DFT results

crystal & symmetry & functional & result & expt. \\
\hline
trigonal barium magnesium uranium oxide Ba$_{3}$MgU$_{2}$O$_{9}$ & P$\bar{3}$m1 & r2SCAN+U & single-crystal elastic constant C11 198 GPa; single-crystal elastic constant C12 77.3 GPa; single-crystal elastic constant C13 76.1 GPa; single-crystal elastic constant C33 203 GPa; single-crystal elastic constant C44 59.9 GPa; single-crystal elastic constant C14 3.2 GPa & - \\
NiSO3·6H2O & R3 & r2SCAN+U+rVV10 & VBM offset between the two spin channels 0.01 eV; energy of the other spin channel's band edge above the conduction band minimum 0.91 eV & - \\
Na3Fe2SnO6 & C2 & r2SCAN+U & average electron effective mass 23.00 m_0 & - \\
orthorhombic titanium vanadium antimonide TiVSb & Pmmn & DFT (r2SCAN) & imaginary part of the interband dielectric function at 0.5 eV 41; imaginary part of the interband dielectric function at 0.75 eV 39; imaginary part of the interband dielectric function at 1 eV 34; imaginary part of the interband dielectric function at 1.25 eV 29; imaginary part of the interband dielectric function at 1.5 eV 27; imaginary part of the interband dielectric function at 2 eV 22 & - \\
monoclinic potassium selenate tellurate & C2/c & r2SCAN + SOC & valence-band spin-splitting energy 0.00 meV; valence-band spin-splitting coefficient α 0.00 eV Å; SOC-induced conduction-band spin splitting 0.00 meV; coefficient α of the linear-in-k spin splitting in the conduction band 0.00 eV Å & - \\
rhombohedral nickel molybdenum fluoride NiMoF$_{6}$ & R$\bar{3}$ & r2SCAN+U & Pugh's ductility index (B/G) 1.09; longitudinal sound velocity 3.97 km/s; transverse sound velocity 2.55 km/s; Debye-averaged speed of sound 2.80 km/s; Debye temperature T$_{D}$ 356 K; κ$_{L}$,min 0.92 W m⁻¹ K⁻¹ & - \\
monoclinic rubidium cadmium chloride RbCd$_{3}$Cl$_{7}$ & C2/m & r2SCAN+rVV10 & splitting of the top two valence bands 0.01 eV & - \\
triclinic MgCoFe$_{2}$Ti$_{3}$(PO$_{4}$)$_{6}$ & P1 & r2SCAN+U & VBM offset between the two spin channels 2.27 eV; energy of the other spin channel's band edge above the conduction band minimum 0.24 eV & - \\
tetragonal La$_{2}$CuAg$_{3}$Al$_{4}$ intermetallic & P$\bar{4}$m2 & DFT (r2SCAN) & single-crystal elastic constant C11 140 GPa; single-crystal elastic constant C12 42.9 GPa; single-crystal elastic constant C13 70.3 GPa; single-crystal elastic constant C33 110 GPa; single-crystal elastic constant C44 36.6 GPa; single-crystal elastic constant C66 27.9 GPa & - \\
SrIrGe2 & Cmcm & DFT (r2SCAN) & Sr 4d partial density of states at the Fermi level per eV per Sr atom 0.30; Ir 5d partial density of states at the Fermi level per eV per Ir atom 0.48; Ge 4s partial density of states at the Fermi level per eV per Ge atom 0.046; Ge 4p partial density of states at the Fermi level per eV per Ge atom 0.31 & - \\
orthorhombic Sr$_{2}$SiSe$_{4}$ & Ama2 & r2SCAN+rVV10 & theoretical direct band gap 2.91 eV & - \\
orthorhombic NbIr$_{6}$Zn$_{5}$ intermetallic & Cmmm & DFT (r2SCAN) & imaginary part of the interband dielectric function at 3 eV 21; imaginary part of the interband dielectric function at 5 eV 8.4 & - \\
tetragonal potassium calcium tantalum oxide K$_{2}$CaTa$_{2}$O$_{7}$ & I4/mmm & DFT (r2SCAN) & atomisation energy per atom including spin-orbit effects 6.19 eV atom⁻¹ & - \\
monoclinic C$_{6}$H$_{19}$N$_{4}$O$_{7}$P & P2$_{1}$ & r2SCAN+rVV10 & cell volume per atom 8.0 Å^3/atom & volume 8.41 Å³/atom (130 K, diffraction) \\
monoclinic NaSCN·2H$_{2}$O & C2/c & r2SCAN + SOC & valence-band spin-splitting energy 0.00 meV; valence-band spin-splitting coefficient α 0.00 eV Å; SOC-induced conduction-band spin splitting 0.00 meV; coefficient α of the linear-in-k spin splitting in the conduction band 0.00 eV Å & - \\
triclinic bismuth oxide & P1 & DFT (r2SCAN) & avg. Bader charge (Bi) 1.87 e; avg. Bader charge (O) -1.25 e & - \\